{"compound": "Ge3Si3N8", "space_group": "P-6, No. 174", "system": "pressure: 15 GPa", "method": "DFT-PBE", "average volume per atom [Å³ per atom]": 11}
{"compound": "AlNbO4", "space_group": "Cmmm, No. 65", "system": "(010) biaxial strain, ε = +0.8%", "method": "DFT-PBE", "average volume per atom [Å³ per atom]": 11}
{"compound": "Nb2W2Mo", "space_group": "I4/mmm, No. 139", "method": "PET-OMat-S (machine-learned potential)", "average volume per atom [Å³ per atom]": 17}
{"compound": "InGa3Al2N6", "space_group": "Cm, No. 8", "system": "(001) biaxial strain, ε = +3%", "method": "DFT (LDA)", "average volume per atom [Å³ per atom]": 12}
{"compound": "Mo3ReS4Te4", "space_group": "Pm, No. 6", "system": "(001) biaxial strain, ε = +2.4%", "method": "r2SCAN+D3(BJ)", "average volume per atom [Å³ per atom]": 22}
{"compound": "Al2TaNbO8", "space_group": "Cm, No. 8", "system": "(010) biaxial strain, ε = +2.4%", "method": "SevenNet-l3i5 (machine-learned potential)", "average volume per atom [Å³ per atom]": 13}
{"compound": "Pt10Tl2AsP", "space_group": "Pmmm, No. 47", "system": "uniaxial strain ∥ [100]: -0.8%", "method": "PET-OMAD-S (machine-learned potential)", "average volume per atom [Å³ per atom]": 16}
{"compound": "CuAgInGaO4", "space_group": "P3m1, No. 156", "method": "SevenNet-0 (machine-learned potential)", "average volume per atom [Å³ per atom]": 13}
{"compound": "Sn4S2SeTe", "space_group": "C2/m, No. 12", "system": "(100) biaxial strain, ε = +0.5%", "method": "DFT-PBE", "average volume per atom [Å³ per atom]": 28}
{"compound": "TiZr2O6", "space_group": "P-3m1, No. 164", "method": "DFT-PBEsol", "average volume per atom [Å³ per atom]": 10}
{"compound": "kesterite-type Cu2HgSnSe4", "system": "(001) biaxial strain, ε = +2%", "method": "DFT-PBE", "average volume per atom [Å³ per atom]": 26, "measured": "unstrained Cu2HgSnSe4 (I-42m): volume = 24.25 Å³/atom (diffraction)"}
{"compound": "TiTaNbN3", "space_group": "Imm2, No. 44", "method": "PET-MAD-S 1.6 (machine-learned potential)", "average volume per atom [Å³ per atom]": 10}